LAK run on wurtzite aluminum phosphide, (11-20) in-plane biaxial strain of -3.6% (remark: without LO-TO splitting) finished: highest zone-center phonon = 474 cm⁻¹
GGA-PBEsol run on ZnCd2N2 (I4/mmm), -0.75% [110] uniaxial strain finished: calculated band gap = 0.00 eV
r²SCAN run on hcp tin (P6_3/mmc), starting from hexagonal close packing finished: density of states within about 0.2 eV of the Fermi level = 0.495 states/eV per atom, mean Fermi velocity = 12.89 10⁵ m/s, energy relative to the P63/mmc structure = 225.8 meV/atom
LDA run on K5AgSe3 (P-62m) (remark: doubtful: it includes the strain energy of another functional's geometry) finished: formation energy = -0.83 eV per atom
HSE06@PBE run on SnGe2Si3N8 (Pm), +2.4% biaxial strain in the (001) plane finished: calculated band gap = 3.76 eV
GGA-PBEsol run on GaInTe2 (I4/mcm), (001) in-plane biaxial strain of +1.2% finished: energy relative to the unstrained cell = 1.255 meV/atom, mean in-plane stress, positive in tension = 0.616 GPa
PET-MAD-S 1.6 (machine-learned potential) run on gallium nitride finished: shear modulus (Hill average) = 109.5 GPa, Young's modulus (Hill average) = 275.1 GPa, elastic constant C11 = 348.1 GPa, elastic constant C12 = 126.2 GPa, elastic constant C13 = 91.94 GPa, elastic constant C33 = 381.6 GPa; vs experiment: shear modulus = 120 GPa (isotropic average), Young's modulus = 323 GPa (single crystal, 298 K), C11 = 390 GPa (298 K), C12 = 145 GPa (wurtzite), C13 = 106 GPa (wurtzite), C33 = 379 GPa (wurtzite)
PW91 run on nickel finished: volume = 10.9 Å³ per atom; vs experiment: volume = 10.94 Å³/atom (diffraction)
GGA-PBE run on CuAl (P-1), +2% [001] uniaxial strain finished: density of states within about 0.2 eV of the Fermi level = 0.228 states/eV per atom, energy relative to the unstrained cell = 3.021 meV/atom, uniaxial stress, positive in tension = 3.355 GPa
GGA-PBEsol run on TiSiC2 (P3m1) finished: electron effective mass = 0.89 electron masses
PBE+D3(BJ) run on Ge2SiN4 (P2_1/m), (001) in-plane biaxial strain of -1.5% finished: calculated smallest direct gap = 3.096 eV
LDA run on PbCoH3 (Cmcm) finished: density of states within about 0.2 eV of the Fermi level = 0.463 states/eV per atom
HSE06 run on HfSi5N8 (Pm) finished: calculated band gap = 4.28 eV
GGA-PBEsol run on CuNiHf2 (Amm2), (010) in-plane biaxial strain of +1.6% (remark: doubtful) finished: strain normal to the (010) plane = -2.094 %
GGA-PBEsol run on fergusonite yttrium niobate, +2.25% [001] uniaxial strain finished: volume = 12.2 Å³ per atom; vs experiment: unstrained YNbO4 (C2/c): volume = 12.22 Å³/atom (diffraction)
GGA-PBEsol run on Pb2Si3C3Sn2 (R3m) finished: formation energy = 0.34 eV per atom